DFT results

[GAM] Cu2Ni5Ti [I4/mmm, tetragonal], ε_biax = +1.6% in the (001) plane (remark: doubtful: the average over energy may be far from the value at the Fermi level itself, and can even change the other way): electronic DOS in a window of about ±0.2 eV centered on the Fermi energy = 0.578 states/eV per atom
[LDA] RuTi4 [I4/m, tetragonal] (remark: doubtful: it includes the strain energy of another functional's geometry): ΔH_f = -0.3 eV atom⁻¹
[r2SCAN] In2MgSe2S2 [C2, monoclinic]: volume per atom = 27 Å³/atom
[vdW-DF-cx] carbon ditelluride [P42/mnm, tetragonal]: electron effective mass m* = 0.62 mₑ
[HSE06] InBi [Fm-3m]: volume per atom = 30 Å³/atom [expt.: InBi (P4/nmm): volume = 29.88 Å³/atom (diffraction)]
[PBEsol+DMFT] Mo3Se2Te4 [P3m1, trigonal]: theoretical band gap = 0.0 eV
[r2SCAN] Ni2YLaGe4 [Amm2, orthorhombic]: lattice parameter a = 4.173 angstrom, b = 4.217 angstrom, c lattice constant = 16.76 angstrom, crystal density = 7.159 g/cm^3, average distance from each atom to its closest neighbor = 2.544 angstrom, shortest La–neighbor distance in the first coordination shell = 3.171 angstrom
[HSE06+BSE] ordered Ga2.5Al0.5BN4 [P3m1, trigonal], under 3 GPa: refractive index n at 589 nm with electron-hole interaction = 2.331
[MS-PBEl] Sn5Mg3 [Pmmm, orthorhombic] (remark: doubtful: it includes the strain energy of another functional's geometry): ΔH_f = -0.1 eV atom⁻¹
[LDA] Pd7Cr3 [C2/m, monoclinic], ferromagnetic configuration: electronic DOS in a window of about ±0.4 eV centered on the Fermi energy = 1.204 states/eV per atom, spin polarisation of the electronic states near the Fermi level = 62.31 %, largest atomic spin magnetic moment = 3.200 Bohr magnetons
[TASK] Cr2TiS6 [C2/m, monoclinic], -0.75% strain applied along the [010] axis: electronic DOS in a window of about ±0.2 eV centered on the Fermi energy = 0.379 states/eV per atom, spin polarisation of the electronic states near the Fermi level = 55.82 %, largest atomic spin magnetic moment = 3.008 Bohr magnetons
[LDA] ordered YGa2Al0.5In0.5N4 [Amm2, orthorhombic] (remark: doubtful: it includes the strain energy of another functional's geometry): ΔH_f = -0.9 eV atom⁻¹
[PBEsol] CsPH [C2/m]: polycrystalline transverse sound velocity = 1.349 km/s, elastic Debye temperature θ_D = 151.6 K
[HSE06] Ni2CuAl [P4/mmm] (remark: without LO-TO splitting): ω_max(Γ) = 311 cm⁻¹
[PET-MAD-S 1.6+D3(BJ) (machine-learned potential)] Na2CsPSe4 [I-42m, tetragonal]: lowest q = 0 optical phonon frequency ν_opt (minus sign if imaginary) = 31.66 cm⁻¹
[PBEsol] SnPb2CaTe3S [Pm, monoclinic] (remark: doubtful): electron effective mass m* = 0.17 mₑ
[SevenNet-l3i5 (machine-learned potential)] In3LiP2Te2 [P-4m2, tetragonal]: volume per atom = 30 Å³/atom
[r2SCAN] Ag6Au2As [Immm, orthorhombic]: crystal density = 11.74 g/cm^3, average distance from each atom to its closest neighbor = 2.869 angstrom, lattice parameter a = 2.869 angstrom, b = 8.700 angstrom, c lattice constant = 12.65 angstrom, avg. NN distance at the As site (12 neighbors) = 2.929 angstrom
[HSE06+D3(BJ)] VPtS3Se [P3m1], spins alternating (0001) planes: net magnetization = 0.0 μ_B/atom
[LAK] MoLa2O2 [I4/mmm, tetragonal] (remark: doubtful: it includes the strain energy of another functional's geometry): ΔH_f = -1.7 eV atom⁻¹
[GLLB-SC] Mg3BeS4 [I-42m, tetragonal]: theoretical E_g^dir = 6.125 eV
[vdW-DF-cx] InTi4N2S [P-6m2, hexagonal]: theoretical band gap = 0.0 eV
[r2SCAN] Ba3In2O5Se [P4/mmm]: ΔH_f = -2.4 eV atom⁻¹
[r2SCAN] CsPbBr3 [P4/mbm], -2% uniaxial strain along [001]: theoretical E_g^dir = 2.240 eV